First-principles data

Q: What does HISS give for rhombohedral Mn$_{4}$GeS$_{8}$ [R-3m]?
A: The maximum local spin moment is 4.387 μ_B.

Task: estimate the r2SCAN meta-GGA result for a Rh dopant on a Sr site (Rh$_\text{Sr}$) in cubic perovskite SrTiO$_{3}$ (1/8 substitution) (remark: doubtful: the cell's symmetry or starting geometry may have kept it from a lower structure).
Answer: theoretical largest energy gap near the Fermi level 1.021 eV and theoretical energy of the lowest unoccupied state relative to the highest occupied state 0.938 eV
Experimentally, undoped SrTiO3 (perovskite, Pm-3m) has a band gap of 3.3 eV.

Task: estimate the r2SCAN meta-GGA result for a neutral Al self-interstitial (Al$_\text{i}$) in rhombohedral MnPt$_{2}$Al$_{4}$ [R-3m] (28-atom simulation cell).
Answer: greatest distance moved by any host atom 0.233 Å

Q: What does r2SCAN+rVV10 give for La2CrAl3 [P63/mmc]?
A: The N(E) within ~0.4 eV of E$_{F}$ is 0.592 states/eV per atom, the spin polarization near E$_{F}$ is 7.51 % and the maximum local spin moment is 3.704 μ_B.

Q: What does r2SCAN+D4 give for the tetragonal Na$_{4}$OI$_{2}$(100) surface [I4/mmm] (9.3-Å-thick slab)?
A: The IP is 4.55 eV.

Q: What does MS-B86bl give for trigonal In$_{3}$PAs$_{2}$ [P-3m1] (remark: doubtful)?
A: The N(E) within ~0.2 eV of E$_{F}$ is 0.496 states/eV per atom.

Q: What does DFT (PBEsol) give for an As dopant on an Al site (As$_\text{Al}$) (12-fold site) in ε-Fe$_{5}$Al$_{8}$ (1/16 substitution)?
A: The ΔE$_{sub}$ is 0.95 eV.

Q: What does MACE-MPA-0 (machine-learned potential) give for P substituting for S (site 2 of 4) in Cd8S4SeTe3 [Pm] (1 in 8)?
A: The ΔE$_{sub}$ is 1.14 eV.

Q: What does PBE0 give for cubic KNbO$_{3}$ [Pm-3m]?
A: The theoretical electronic band gap is 3.58 eV.

Task: estimate the r2SCAN meta-GGA result for Ga substituting for Ge (5-fold site) in CaGe2O5 [Pbam] (1 in 8).
Answer: lattice constant a 7.368 Å, cell parameter along the b axis 8.318 Å, lattice parameter c 5.720 Å, mean dopant-site bond length (CN = 5) 1.916 Å and per-atom volume change ΔV/V$_{0}$ 0.973 %

Q: What does r2SCAN meta-GGA give for the tetragonal La$_{2}$Ir$_{2}$Pt$_{2}$P$_{3}$(100) surface [I-4m2] (6.1-Å-thick slab)?
A: The work function Φ is 3.99 eV.

Task: estimate the PBEsol+DMFT result for TiAu2 [I4/mmm].
Answer: maximum PM-phase persistent d-shell moment 0.410 μ_B and largest instantaneous d-shell moment m$_{inst}$ 1.686 μ_B

Task: estimate the DFT (PBEsol) result for the (100) surface of La3Cu [Imm2] (3.6 Å film).
Answer: γ$_{surf}$ 1.03 J m⁻²

Task: estimate the HSE03 result for a sheet of PdGeS3 (remark: doubtful: this method may have relaxed the cell to another structure than the given one).
Answer: electron affinity (EA) 4.36 eV

Q: What does DFT (PBEsol) give for the neutral Cu interstitial (Cu$_\text{i}$) in trigonal ordered Rb$_{0.5}$K$_{2.5}$As [P3m1] (supercell size: 24 atoms, reference: pure elements)?
A: The defect formation enthalpy ΔH$_{f}$ is 1.38 eV.

Task: estimate the r2SCAN meta-GGA result for neutral antisite La on the Mg sublattice (La$_\text{Mg}$) in cubic SrMgLaIn [F-43m] (32-atom simulation cell).
Answer: N(E) within ~0.4 eV of E$_{F}$ 0.678 states/eV per atom